CuAl2-type Zr2Ni | GGA-PBE | cell parameter a 6.502 Å | c 5.238 Å | density 7.233 g/cm3 | mean distance to the closest neighbouring atom 2.715 Å | shortest Ni–neighbor distance in the first coordination shell 2.619 Å | distance from Ni to its farthest first-shell neighbor 2.763 Å [expt.: a = 6.487, c = 5.266 Å (diffraction), density 7.234 g/cm³ (single crystal, 293 K)]
HfNbCrN3 (P3m1), +2% uniaxial strain along [0001] | GGA-PBEsol | cell parameter a 3.076 Å | c 7.465 Å | density 9.921 g/cm3 | mean distance to the closest neighbouring atom 2.142 Å | shortest N–neighbor distance in the first coordination shell 2.059 Å | distance from N to its farthest first-shell neighbor 2.228 Å
NaIO2F2 (Cmcm), -1.2% biaxial strain in the (010) plane | GGA-PBEsol | cell parameter a 6.995 Å | unit-cell parameter b 7.382 Å | c 7.082 Å | density 3.993 g/cm3 | mean distance to the closest neighbouring atom 1.965 Å | shortest Na–neighbor distance in the first coordination shell 2.302 Å [expt.: NaIO2F2 (Cmcm): a = 6.929 Å (on the paper's own axes)]
CoAl (R-3m), +0.5% biaxial strain in the (0001) plane | GGA-PBE | cell parameter a 2.723 Å | c 24.44 Å | density 5.453 g/cm3 | mean distance to the closest neighbouring atom 2.471 Å | shortest Al–neighbor distance in the first coordination shell 2.503 Å | distance from Al to its farthest first-shell neighbor 2.857 Å [expt.: unstrained CoAl (Pm-3m): density 6.04 g/cm³ (given as specific gravity)]
W3MoTe8 (P-6m2), -3% biaxial strain in the (0001) plane | rev-vdW-DF2 | cell parameter a 3.429 Å | c 28.64 Å | density 9.499 g/cm3 | mean distance to the closest neighbouring atom 2.719 Å | shortest Te–neighbor distance in the first coordination shell 2.714 Å | distance from Te to its farthest first-shell neighbor 2.721 Å
Ag2InSn (P4/mmm) | GGA-PBEsol | cell parameter a 4.375 Å | c 4.235 Å | density 9.202 g/cm3 | mean distance to the closest neighbouring atom 3.045 Å
tetragonal rutile VO2, -2.4% biaxial strain in the (110) plane | GGA-PBEsol | cell parameter a 4.505 Å | c 2.738 Å | density 4.959 g/cm3 | mean distance to the closest neighbouring atom 1.875 Å | shortest O–neighbor distance in the first coordination shell 1.860 Å | distance from O to its farthest first-shell neighbor 1.921 Å [expt.: unstrained VO2 (C4 (rutile type), P42/mnm): density 4.65 g/cm³; unstrained VO2 (tetragonal, P42/mnm): a = 4.549 Å]
GaP (R-3m), +1.2% biaxial strain in the (0001) plane | GGA-PBEsol | cell parameter a 3.874 Å | c 18.99 Å | density 4.064 g/cm3 | mean distance to the closest neighbouring atom 2.298 Å | shortest P–neighbor distance in the first coordination shell 2.207 Å | distance from P to its farthest first-shell neighbor 2.388 Å [expt.: unstrained GaP (zincblende, F-43m): density 4138 kg/m³ (298 K)]
Cd2HfZrO6 (P4/mmm), at 10 GPa | GGA-PBEsol | cell parameter a 5.658 Å | c 4.001 Å | density 7.657 g/cm3 | mean distance to the closest neighbouring atom 2.162 Å | average distance from the Cd site to its 12 nearest neighbors 2.829 Å
TaMo5N6 (C2/m), at 4 GPa | GGA-PBEsol | cell parameter a 12.34 Å | unit-cell parameter b 2.834 Å | c 7.495 Å | density 10.47 g/cm3 | mean distance to the closest neighbouring atom 2.149 Å | shortest Ta–neighbor distance in the first coordination shell 2.159 Å
RhIr3O8 (Cmmm), -1% biaxial strain in the (001) plane | DFT-LDA | cell parameter a 6.221 Å | unit-cell parameter b 6.237 Å | c 6.302 Å | density 10.97 g/cm3 | mean distance to the closest neighbouring atom 1.929 Å | shortest O–neighbor distance in the first coordination shell 1.925 Å
orthorhombic NiGe (Pnma), -0.8% biaxial strain in the (010) plane | GGA-PBE | cell parameter a 5.359 Å | unit-cell parameter b 3.511 Å | c 5.803 Å | density 7.990 g/cm3 | mean distance to the closest neighbouring atom 2.351 Å | shortest Ni–neighbor distance in the first coordination shell 2.351 Å [expt.: NiGe (Pnma): a = 5.4, b = 3.45, c = 5.85 Å (powder, X-ray diffraction, on the paper's own axes)]
Ti2MoAlC2 (P63mc), -2% biaxial strain in the (11-20) plane | r²SCAN | cell parameter a 3.006 Å | c 18.16 Å | density 5.585 g/cm3 | mean distance to the closest neighbouring atom 2.186 Å | shortest C–neighbor distance in the first coordination shell 2.048 Å | distance from C to its farthest first-shell neighbor 2.191 Å
TaNbAsP (Imm2), +1.5% biaxial strain in the (010) plane | GGA-PBEsol | cell parameter a 3.411 Å | unit-cell parameter b 3.341 Å | c 11.63 Å | density 9.513 g/cm3 | mean distance to the closest neighbouring atom 2.555 Å | shortest P–neighbor distance in the first coordination shell 2.531 Å
BaSrTi2O6 (Pmm2), +1% biaxial strain in the (100) plane | GGA-PBEsol | cell parameter a 3.908 Å | unit-cell parameter b 7.939 Å | c 4.020 Å | density 5.548 g/cm3 | mean distance to the closest neighbouring atom 2.075 Å | shortest O–neighbor distance in the first coordination shell 1.850 Å
CO2 (C2), -1.5% biaxial strain in the (001) plane | GGA-PBEsol | cell parameter a 5.969 Å | unit-cell parameter b 9.842 Å | c 4.028 Å | density 2.696 g/cm3 | mean distance to the closest neighbouring atom 1.383 Å | shortest C–neighbor distance in the first coordination shell 1.370 Å [expt.: unstrained CO2 (solid, Pa-3): density 1.563 g/cm³ (dry ice)]
Rh2Cu3Al3 (P-6m2) | GGA-PBE | cell parameter a 4.202 Å | c 7.652 Å | density 6.776 g/cm3 | mean distance to the closest neighbouring atom 2.458 Å
In3Ga2As5 (Cm), -2% biaxial strain in the (100) plane | GGA-PBE | cell parameter a 14.12 Å | unit-cell parameter b 4.162 Å | c 10.20 Å | density 5.398 g/cm3 | mean distance to the closest neighbouring atom 2.524 Å | shortest As–neighbor distance in the first coordination shell 2.460 Å
MgCrO4 (Cmcm), -1% uniaxial strain along [001] | GGA-PBEsol | cell parameter a 5.487 Å | unit-cell parameter b 8.341 Å | c 6.298 Å | density 3.233 g/cm3 | mean distance to the closest neighbouring atom 1.713 Å | shortest Mg–neighbor distance in the first coordination shell 2.071 Å [expt.: MgCrO4 (Cmcm): a = 5.497, b = 8.368, c = 6.147 Å (diffraction, on the paper's own axes)]
Co4GeSi3 (R3), at 8 GPa | DFT-LDA | cell parameter a 6.152 Å | c 7.582 Å | density 7.871 g/cm3 | mean distance to the closest neighbouring atom 2.281 Å | shortest Co–neighbor distance in the first coordination shell 2.271 Å | distance from Co to its farthest first-shell neighbor 2.712 Å
Mn3BN3 (P4/mmm) | GGA-PBEsol | cell parameter a 2.921 Å | c 6.835 Å | density 6.197 g/cm3 | mean distance to the closest neighbouring atom 1.761 Å
CoPdNi2Ge4 (Pm), -0.75% uniaxial strain along [100] | GGA-PBEsol | cell parameter a 5.429 Å | unit-cell parameter b 3.389 Å | c 5.926 Å | density 8.730 g/cm3 | mean distance to the closest neighbouring atom 2.347 Å | shortest Pd–neighbor distance in the first coordination shell 2.406 Å
CoCuIn (P63/mmc) | GGA-PBEsol | cell parameter a 4.310 Å | c 5.194 Å | density 9.430 g/cm3 | mean distance to the closest neighbouring atom 2.525 Å
Al3P2As (P3m1) | GGA-PBEsol | cell parameter a 3.917 Å | c 9.597 Å | density 2.836 g/cm3 | mean distance to the closest neighbouring atom 2.382 Å | shortest P–neighbor distance in the first coordination shell 2.369 Å | distance from P to its farthest first-shell neighbor 2.387 Å
C54 TiSi2, at 8 GPa | GGA-PBEsol | cell parameter a 4.680 Å | unit-cell parameter b 8.020 Å | c 8.403 Å | density 4.383 g/cm3 | mean distance to the closest neighbouring atom 2.490 Å | shortest Si–neighbor distance in the first coordination shell 2.483 Å [expt.: TiSi2 (Fddd): a = 4.8, b = 8.27, c = 8.55 Å (quoted from Rosenkranz and Frommeyer, on the paper's own axes); TiSi2 (orthorhombic, Fddd) at ambient pressure: density 4 g/cm³]
BaMnSb2 (I4/mmm) | r²SCAN | cell parameter a 4.477 Å | c 24.75 Å | density 5.834 g/cm3 | mean distance to the closest neighbouring atom 3.070 Å | shortest Mn–neighbor distance in the first coordination shell 2.769 Å | distance from Mn to its farthest first-shell neighbor 2.769 Å [expt.: a = 4.53, c = 24.34 Å (diffraction)]
Ba2ZrHfO6 (P4/mmm) | GGA-PBE | cell parameter a 5.955 Å | c 4.210 Å | density 7.122 g/cm3 | mean distance to the closest neighbouring atom 2.274 Å
HfMnCuP (I41/amd) | GGA-PBE | cell parameter a 3.667 Å | c 33.72 Å
LiAg (P3m1), +2% uniaxial strain along [11-20] | GGA-PBE | cell parameter a 2.904 Å | c 9.447 Å | density 5.420 g/cm3 | mean distance to the closest neighbouring atom 2.765 Å | shortest Ag–neighbor distance in the first coordination shell 2.764 Å | distance from Ag to its farthest first-shell neighbor 2.995 Å [expt.: unstrained LiAg (CsCl type, Pm-3m): density 5.99 g/cm³]
Fe2Co3Pt3 (P-4m2), -1.2% uniaxial strain along [001] | GGA-PBE | cell parameter a 3.760 Å | c 7.397 Å | density 13.88 g/cm3 | mean distance to the closest neighbouring atom 2.601 Å | shortest Co–neighbor distance in the first coordination shell 2.580 Å | distance from Co to its farthest first-shell neighbor 2.691 Å
TlScF4 (P4/mmm), +2% uniaxial strain along [001] | GGA-PBEsol | cell parameter a 3.988 Å | c 6.767 Å | density 5.021 g/cm3 | mean distance to the closest neighbouring atom 2.185 Å | shortest Sc–neighbor distance in the first coordination shell 1.994 Å | distance from Sc to its farthest first-shell neighbor 1.994 Å
TlBiS2 (R-3m) | r²SCAN | cell parameter a 4.121 Å | c 22.27 Å | density 7.261 g/cm3 | mean distance to the closest neighbouring atom 2.937 Å [expt.: a = 4.104, c = 21.872 Å (295 K, diffraction)]